Simulation summary

According to LDA, Pt2S2SeTe [P1] (P1 order with 58% unlike pairs) (remark: doubtful: it includes the strain energy of another functional's geometry) has an E_form of -0.39 eV atom⁻¹.

According to AM05, Nb3Pt2W3 [Pmm2] has a mean density of states in a window of roughly ±0.2 eV centred on EF of 1.210 states/eV per atom.

According to PBEsol, Ca2CrO4 [I4/mmm] (spins ferromagnetic) has an atomic volume of 11.4 Å³ per atom.

According to MACE-MPA-0 (machine-learned potential), Co2Ni2Pt3 [Cm] (remark: without LO-TO splitting) has a highest optical phonon frequency at Γ of 250 cm^-1.

According to r2SCAN+D3(BJ), Bi3S2SbTe4 [R3m] (-2.4% biaxial strain in the (0001) plane) has an E_strain of 9.712 meV per atom and an average in-plane normal stress (+ tensile, − compressive) of -2.118 GPa.

According to PBEsol+DMFT, MnPt7Si2 [I4/mmm] (-2% uniaxial strain along [001]) has a calculated Eg of 0.00 eV.

At the PET-OMat-S (machine-learned potential) level, PdRu3V8 [P4/mmm] shows a bulk modulus K of 204 GPa.

At the r2SCAN level, CaPb2 [R-3m] shows a mass per unit volume of 7.395 g/cm³, a mean NN distance of 3.162 Å, an a of 4.671 Å, a lattice constant c of 16.20 Å and a ⟨d⟩ from the Pb site to its 7 NNs of 3.239 Å.

According to vdW-DF3-opt2, SnAl2C [R-3m] (remark: doubtful: it includes the strain energy of another functional's geometry) has an E_form of 0.00 eV atom⁻¹.

According to r2SCAN+SOC, ClTe [P-1] has an electron band mass of 0.35 m_e.

According to SCAN, CaIn2 [R-3m] has a mean density of states in a window of roughly ±0.2 eV centred on EF of 0.372 states/eV per atom and an average Fermi velocity of 8.039 10⁵ m/s.

According to HSE06, Co3CuSe4S4 [C2/m] has a mean density of states in a window of roughly ±0.4 eV centred on EF of 0.226 states/eV per atom.

At the rev-vdW-DF2 level, niobium ditelluride [P63/mmc] (-1% biaxial strain in the (0001) plane) shows an atomic volume of 25.8 Å³ per atom. As measured, unstrained NbTe2 (C2/m) has a volume of 26.20 Å³/atom (diffraction).

At the LDA+U level, EuNi2In2 [C2/m] shows a mean density of states in a window of roughly ±0.2 eV centred on EF of 0.641 states/eV per atom, an electron spin polarization in an energy window around EF of 4.62 % and a largest local spin magnetic moment μ_spin of 6.738 μB.

At the HSE06 level, Cu7Ni2Sn3 [Imm2] shows a calculated Eg of 0.00 eV.

At the r2SCAN+D4 level, C6H8N2 [P21/c] (remark: doubtful: it includes the strain energy of another functional's geometry) shows an E_form of -0.09 eV atom⁻¹.

According to r2SCAN+SOC, BaCd6Zn [P4/mmm] has a mean density of states in a window of roughly ±0.2 eV centred on EF of 0.458 states/eV per atom.

At the PBEsol level, Fe6NbTi5 [Immm] shows an E_form of -0.41 eV atom⁻¹.

At the PBEsol+SOC level, MgYNi4 [F-43m] shows a mean density of states in a window of roughly ±0.2 eV centred on EF of 0.866 states/eV per atom.

At the SevenNet-0 (machine-learned potential) level, Ti3Cu2In3 [P-62m] shows a bulk modulus K of 95 GPa.

According to MACE-MPA-0 (machine-learned potential), CoPd2PtS6 [R-3] has an elastic constant C44 of 6.96 GPa, a VRH Poisson's ratio of 0.424, a longitudinal acoustic velocity (polycrystalline average) of 4.004 km s⁻¹, a transverse elastic wave velocity in the polycrystal of 1.456 km s⁻¹ and an elastic Debye temperature θD of 187.8 K.

According to MGGAC, HfZr2O [C2] (at 12 GPa) has a mean density of states in a window of roughly ±0.2 eV centred on EF of 0.481 states/eV per atom.

According to PBEsol, CSi4 [I41/amd] has a mean density of states in a window of roughly ±0.2 eV centred on EF of 0.103 states/eV per atom.

According to r2SCAN, TaNbRu2Cu4 [Pmm2] (-2% uniaxial strain along [001]) has a mean density of states in a window of roughly ±0.2 eV centred on EF of 0.631 states/eV per atom, an E_strain of 2.074 meV per atom and an applied uniaxial stress (σ > 0 for tension) of -2.476 GPa.